At the r2SCAN+rVV10 level, monoclinic Ag₂PbO₂ (C2/c) shows a calculated density of 8.85 g/cm³ and a cohesive energy per atom of 3.67 eV/atom.

At the r2SCAN+rVV10 level, orthorhombic NaIn₄Br₅ (Pmma) shows a formation energy of -0.94 eV/atom.

At the DFT-PBE level, cubic Hg₃Te₂Cl₂ (I2₁3) shows a magnetic moment of 0.00 μB/atom.

According to r2SCAN+rVV10, monoclinic BaSnS₂ (P2₁/c) has a calculated density of 4.74 g/cm³, a signed distance to the hull of all other phases (positive above) of 37 meV atom⁻¹ and a cohesive energy per atom of 4.45 eV/atom. As measured, BaSnS2 (P21/c) has a density of 4.6298 g/cm³ (monoclinic, X-ray density).

At the DFT (r2SCAN) level, monoclinic TlFe₂S₃ (P2₁/m) shows a largest site-resolved magnetic moment of 3.07 μ_B, a J_s of 0.00 T and an energy of the lowest non-ferromagnetic order relative to the ferromagnetic state of -547 meV per magnetic atom.

At the DFT-PBE level, NaCl-type SnAs shows a formation energy of -0.06 eV/atom.

According to hybrid DFT (HSE06), Zn2Al2TaN5 (P21) has a calculated E_g of 4.37 eV.

According to DFT (r2SCAN), tetragonal YbFe₄Ge₂ (P4₂/mnm) has a magnetic moment of 1.46 μB/atom.

At the hybrid DFT (HSE06) level, zinc-blende CdO shows a calculated E_g of 0.99 eV. As measured, CdO (Fm-3m) has an optical gap of 2.1 eV (mostly optical values, may exceed electronic gap).

At the r2SCAN+U level, cavoite (CaV₃O₇) shows a formation energy of -2.72 eV/atom.

According to r2SCAN+rVV10, trigonal Rb₂PdC₂ (P3̄m1) has a calculated E_g of 1.70 eV. Experimentally, it has an optical gap of 2.77 eV (at the absorption edge's inflection point, at an unstated temperature, by diffuse reflectance, on a powder).

According to DFT (r2SCAN), orthorhombic Ni₃In₂ (Pnma) has a calculated density of 9.05 g/cm³, a signed distance to the hull of all other phases (positive above) of 42 meV atom⁻¹, a cohesive energy per atom of 3.89 eV/atom and a DOS at the Fermi level of 0.44 per eV per atom.

According to DFT (r2SCAN), tetragonal NaFeS₂ (I4̄2d) has a largest site-resolved magnetic moment of 3.42 μ_B, a J_s of 0.00 T and an energy of the lowest non-ferromagnetic order relative to the ferromagnetic state of -503 meV per magnetic atom.

According to DD-r2SCANH, orthorhombic LiScSi₂O₆ (Pbcn) has a DD-r2SCANH minimum direct gap minus fundamental gap of 0.18 eV.

According to DFT-PBE, cubic Rb₂LiAlF₆ (Fm3̄m) has a formation energy of -3.15 eV/atom.

At the DFT (r2SCAN) level, IrAu3Zn5 (I4mm) shows a bulk modulus K of 141 GPa.

According to DFT (r2SCAN), cubic ScFeRh₂ (Fm3̄m) has a calculated E_g of 0.00 eV.

According to DFT (r2SCAN), Pt2CuCd (P4/mmm) (no spin) has a calculated density of 15.50 g/cm³, a cohesive energy per atom of 4.36 eV/atom and a DOS at the Fermi level of 0.362 per eV per atom.

At the DFT-PBE level, trigonal Ac₂O₃ (P3̄m1) shows a calculated smallest valence-to-conduction band separation at the same k-point of 3.73 eV.

According to DFT-PBE, orthorhombic LuCrO₃ (Pnma) has a calculated density of 8.44 g/cm³, a signed distance to the hull of all other phases (positive above) of -1 meV atom⁻¹ and a cohesive energy per atom of 6.28 eV/atom.

At the DFT (r2SCAN) level, KNaLiP (F-43m) shows a magnetic moment of 0.00 μB/atom.

According to HSEsol, orthorhombic MgS₂ (Pnnm) has a calculated E_g of 2.99 eV.

According to DFT (r2SCAN), tetragonal KAlSiS₄ (P422) has a volume per atom of 26.3 Å³ per atom.

According to DFT (r2SCAN), hexagonal BaFe₃Ge₅ (P6/mmm) has a calculated E_g of 0.00 eV.